DFT results

- tetragonal YCuP2 (I-4m2): DFT (LDA) average volume per atom 17 Å³/atom [experimental value: YCuP2 (Cmme): volume 17.13 Å³/atom (diffraction)]
- orthorhombic BaHN (Pnma): DFT-r2SCAN heat of formation -0.7 eV per atom [experimental value: BaHN (Fm-3m): formation enthalpy -225 kJ/mol (298 K)]
- tetragonal PdRh2 (I4/mmm): DFT-PBEsol C13 201.1 GPa, C33 358.7 GPa, C44 148.8 GPa, ħω_p (directional average) 7.353 eV, basal-plane Drude plasma energy ħω_p 7.487 eV, free-carrier plasma energy in the c direction 7.078 eV
- anti-NiAs-type niobium nitride, at 2.5 GPa: DFT-PBEsol computed energy band gap 0.0 eV [experimental value: NbN (Fm-3m) at ambient pressure: band gap 0 eV (a metal, no gap)]